First-principles data

compound & symmetry & system & theory & remark & result & experiment \\
\hline
At1 F1 Ra1 & P4/nmm, No. 129 & - & HSE06 hybrid DFT & - & calculated smallest direct gap 4.017 eV & - \\
Pt1 Te1(101) surface & P42/mmc, No. 131 & t_film = 13.6 Å & optB88-vdW & - & calculated band gap 0.00 eV & bulk Pt1 Te1 (R-3m): band gap 0 eV (a metal, no gap) \\
Cs2 H6 Si1(110) surface & Fm-3m, No. 225 & t_film = 11.8 Å & N12 & doubtful: it includes the strain energy of another functional's geometry & surface energy 0.13 J/m2 & - \\
Au1 La2 Si2 Zn1 & P-6m2, No. 187 & K_La defect, 1/8 substitution & HSE06 hybrid DFT & - & substitution energy 2.48 eV & - \\
Co2 Ga3 Rh1 Zr3 & - & (10-10) film, film thickness ~12 Å, plane indexed on the ordered lattice & r2SCAN meta-GGA & - & density of states within about 0.2 eV of the Fermi level 0.683 states/eV per atom & - \\
BaIrGa2 & R-3m & - & DFT-LDA & - & density of states within about 0.2 eV of the Fermi level 0.707 states/eV per atom; mean Fermi velocity 5.200 10⁵ m/s & - \\
Ge2 Hf2 Ta1 & P4/mbm, No. 127 & - & r2SCAN meta-GGA & - & lattice constant a 6.913 Å; lattice constant c 3.724 Å; density 12.75 g/cm³; mean distance to the nearest neighbour 2.633 Å; shortest distance between two atoms 2.552 Å & - \\
Bi2 La6 Zn1 & P-62m, No. 189 & - & HSE06 hybrid DFT & - & density of states within about 0.2 eV of the Fermi level 1.124 states/eV per atom & - \\
HPbOI & - & sheet & HSE06 hybrid DFT & - & calculated widest gap near the Fermi level 3.492 eV; calculated gap between filled and empty levels 3.492 eV & - \\
Ti3In2 & - & (10-11) film, about 8 Å thick ({411} on the underlying cubic axes), with Cd for the outermost In & PBEsol+SOC & - & density of states within about 0.2 eV of the Fermi level 1.301 states/eV per atom; largest spin moment on one atom 0.893 μB; largest orbital moment on one atom, in size 0.015 μB & - \\
Ba2 In5 Sn1 Sr3 & P-6m2, No. 187 & neutral Sn_In defect (10-fold site), calculated in a cell of 33 atoms & r2SCAN meta-GGA & - & mean outward shift of the defect site's first shell of neighbours 0.007 Å; largest shift of a host atom 0.052 Å & - \\
Cd1 Se3 Zn2 & P21/m, No. 11 & sheet, 1 monolayer & HSE06+D3 & - & calculated smallest direct gap 3.193 eV & - \\